DFT results

compound & symmetry & system & measured & functional & remark & result \\
\hline
Sc₃URe₈ & P3m1 & - & - & r²SCAN & - & N(E) within ~0.4 eV of E_F 0.811 states/eV per atom; degree of spin polarisation around E_F 3.66 %; maximum site-projected spin moment 1.778 μ_B \\
tantalum dioxide (TaO₂) & P2₁/c & (010)-oriented surface, 7.2 Å film & TaO2 (P42/mnm): band gap 0.3 eV (film, spectroscopic ellipsometry) & r²SCAN & - & theoretical band-gap energy 0.6 eV \\
Y₂ZrPd₉ & P4/mmm & Pt_Pd center (site 4 of 4), 1 in 18 & - & PBEsol & - & N(E) within ~0.4 eV of E_F 0.474 states/eV per atom \\
Ca₆SeTe₂S₃ & C2 & - & - & HSE06 & - & theoretical band-gap energy 2.5 eV \\
Sr₂CoB₂O₆ & C2/m & - & - & PBEsol+DMFT & not the ground state & largest long-lived d-shell local moment in the paramagnetic state 2.881 μ_B; highest instantaneous on-site magnetic moment of the d electrons 2.903 μ_B \\
Rh₃CuAl₂ & P4/mmm & Va_Al× center, 24-atom cell, from the pure elements & - & BEEF-vdW & doubtful: it includes the strain energy of another functional's geometry & defect formation energy 3.7 eV \\
Y₆Se₂S₃ & C2/m & La_Y center (next to 6 S), 1 in 18 & - & HSE06 & - & substitution energy -0.2 eV \\
Mo₂CuAl₉ & P312 & Cu_Mo× center (next to 9 Al and 3 Cu), 36-atom cell, from the pure elements & - & r²SCAN & - & defect formation energy 0.1 eV \\